Calculated properties

Calculations on ordered Mg0.5Hg0.5Se0.5Te0.5 (P3m1, trigonal) with r2SCAN meta-GGA yield a volumetric mass density of 5.740 g/cm^3, a mean nearest-neighbour (NN) spacing of 2.691 Å, a lattice parameter along the a axis of 4.459 Å, a c-axis lattice parameter of 14.50 Å and an average nearest-neighbor distance at the 4-coordinate Mg site of 2.702 Å.

Calculations on barium scandium phosphide (BaScP) (P4/nmm, tetragonal) with HISS yield a computed bandgap energy of 0.00 eV.

Calculations on the Cu-Pd compound CuPd (P-6m2, hexagonal) with r2SCAN meta-GGA yield a volumetric mass density of 10.49 g/cm^3, a mean nearest-neighbour (NN) spacing of 2.640 Å, a lattice parameter along the a axis of 2.699 Å, a c-axis lattice parameter of 4.261 Å and an average nearest-neighbor distance at the 12-coordinate Cu site of 2.670 Å.

Experimentally, TlY (Pm-3m) has a volume of 26.39 Å³/atom (diffraction). With PET-OMAD-S (machine-learned potential), we obtain for B2 TlY a mean atomic volume of 26.0 Å^3/atom.

With r2SCAN meta-GGA, we obtain for SrAgO2 (P4/mmm) an E_f of -1.66 eV per atom.

With DFT-LDA, we obtain for the Cr-Fe-Rh compound CrFe2Rh (I4/mmm, tetragonal) (remark: doubtful: it includes the strain energy of another functional's geometry) an E_f of 0.02 eV per atom.

With PBE0, we obtain for Be1 S1 Te2 Zn2 (P6_3mc, hexagonal) a computed bandgap energy of 2.14 eV.

Calculations on Ag2 Au1 Cs4 Cu1 Te4 (Imm2, orthorhombic) with GGA-PBEsol yield a bulk elastic modulus of 29 GPa.

With r2SCAN meta-GGA, we obtain for platinum indium phosphide (Pt5InP) (P4/mmm, tetragonal) a N(E) within ~0.2 eV of EF of 0.171 states/eV per atom.

As measured, unstrained Ag3In (Pm-3m) has a volume of 17.79 Å³/atom (diffraction). Calculations on alpha′-Ag3In (-0.5% uniaxial strain along [111]) with PET-OMAD-S (machine-learned potential) yield a mean atomic volume of 17.7 Å^3/atom.

Calculations on vanadium niobium tungsten carbide (VNbW2C2) (Pm, monoclinic) with r2SCAN meta-GGA yield an average nearest-neighbor distance at the 3-coordinate V site of 2.050 Å.

Calculations on Ca3PdAl3Ge2 (P-62m) with DFT-LDA yield a mean atomic volume of 19.3 Å^3/atom.

With HSE12s, we obtain for Ag2CuAl3 (Cmmm) (on the lattice of Ru2CuAl3) a computed bandgap energy of 0.00 eV.

Measurements on As2 Se3 (amorphous) find an optical gap of 1.77 eV. Calculations on As2 Se3 (P-3m1, trigonal) with r²SCAN+D3(BJ) yield a computed bandgap energy of 0.68 eV.

Calculations on Cu1 Ge2 P3 (Imm2, orthorhombic) with DFT-LDA yield a N(E) within ~0.2 eV of EF of 0.087 states/eV per atom.

Calculations on C1 Si7 (P-4m2, tetragonal) (-1.6% biaxial strain in the (110) plane) with HSE06 hybrid DFT yield an E_strain of 6.275 meV atom⁻¹ and an average in-plane stress (σxx + σyy)/2 (tensile > 0) of -3.664 GPa.

With GGA-PBEsol, we obtain for silver tin fluoride (Ag2SnF6) (P-31m, trigonal) (remark: doubtful) a static dielectric constant ε0 of 7.5.

Calculations on ordered Zn0.4Cd0.6S0.6Te0.4 (R3m, rhombohedral) with r2SCAN meta-GGA (remark: without LO-TO splitting) yield an ω_max(Γ) of 315 cm-1.

With HSE06 hybrid DFT, we obtain for the Nb-Ni compound NbNi (P4/mmm, tetragonal) a N(E) within ~0.2 eV of EF of 0.667 states/eV per atom, a mean Fermi velocity ⟨vF⟩ of 5.904 10⁵ m/s, an elastic constant C11 of 293.6 GPa, an elastic constant C12 of 168.4 GPa, an elastic constant C13 of 152.7 GPa and an elastic constant C33 of 309.9 GPa.

Calculations on the Sc-Ni-Pd-Zn compound Sc6Ni2PdZn3 (Cmmm, orthorhombic) with MACE-MPA-0 (machine-learned potential) yield an aggregate shear-wave velocity VS of 2.780 km s⁻¹ and a Debye temperature ΘD from the average sound velocity of 354.0 K.

Calculations on Cu2 Hg1 Pb1 S2 Se2 (Fmm2, orthorhombic) with r2SCAN meta-GGA (remark: metallic, and in good metals electrons carry most of the heat; the lattice part leaves out scattering by electrons, so may be too high) yield a lowest Γ-point phonon frequency excluding acoustic modes (imaginary reported as negative) of 39.83 cm-1, a κl,avg (300 K) of 1.643 W/m-K and an average κL at 300 K (isotopically pure) of 1.649 W/m-K.

With vdW-DF, we obtain for BaScAgS2Te (Cmcm) a computed bandgap energy of 0.46 eV.

Calculations on YMn2Ga2 (I4/mmm) with GGA-PBEsol (remark: not the ground state) yield an E_f of -0.27 eV per atom.

Calculations on Se2 Te1 (C2, monoclinic) with r²SCAN+D3(BJ) (remark: doubtful: two programs disagree under rev-vdW-DF2) yield a lattice parameter along the a axis of 7.637 Å, a unit cell dimension b of 4.254 Å, a c-axis lattice parameter of 5.331 Å, a mean nearest-neighbour (NN) spacing of 2.484 Å, a minimum distance from Se to its nearest neighbors of 2.423 Å and a maximum first-shell Se–neighbour separation r_max of 2.605 Å.

Calculations on the Pt-Pd-Au compound Pt4Pd5Au3 (Cm, monoclinic) with HSE12 (remark: doubtful) yield a ΔE_mix vs. P-3m1 PtPd2 and P-3m1 PtAu2 of -37.10 meV atom⁻¹.

Calculations on the Ba-Mg-Zn-Al compound BaMgZnAl (F-43m, cubic) (at 1.5 GPa) with PET-OMAD-S (machine-learned potential) (remark: without LO-TO splitting) yield an ω_max(Γ) of 207 cm-1.

Calculations on As1 Ba2 F2 Sb1 Zn2 (P4mm, tetragonal) with GGA-PBEsol yield a G_VRH of 23.52 GPa, an isotropic Young's modulus in the Voigt–Reuss–Hill (VRH) scheme of 61.15 GPa, an elastic constant C11 of 98.22 GPa, an elastic constant C12 of 31.16 GPa, an elastic constant C13 of 36.78 GPa and an elastic constant C33 of 62.07 GPa.

With GGA-PBEsol, we obtain for KBiIn2I5Cl (P1) (remark: doubtful) an average electron effective mass of 1.25 m_0.

Calculations on lead selenide (Pb3Se4) (C2/m, monoclinic) with PET-OMAD-S (machine-learned potential) yield a G_VRH of 10.42 GPa, an isotropic Young's modulus in the Voigt–Reuss–Hill (VRH) scheme of 27.96 GPa, a Poisson's ratio (Hill) of 0.342, an isotropic aggregate VP of 2.401 km s⁻¹, an aggregate shear-wave velocity VS of 1.177 km s⁻¹ and a Debye temperature ΘD from the average sound velocity of 127.3 K.

With r2SCAN meta-GGA, we obtain for Ba1 Bi1 Br1 Ca3 Te2 (Immm, orthorhombic) a direction-averaged hole mass mh (harmonic mean) of 0.319 m_0, a maximum phonon frequency at Γ (simulation cell) of 166.5 cm-1 and a ΔE_mix vs. I4/mmm Ba4BiTe2Br and I4/mmm Ca4BiTe2Br of 42.69 meV atom⁻¹.

Calculations on Sc4CS2 (Cmmm) (on the lattice of Y4CS2) with HSE03 yield a computed bandgap energy of 0.00 eV.

Calculations on strontium hafnium selenide (SrHfSe3) (P-1, triclinic) with GGA-PBEsol yield a mean atomic volume of 26.8 Å^3/atom.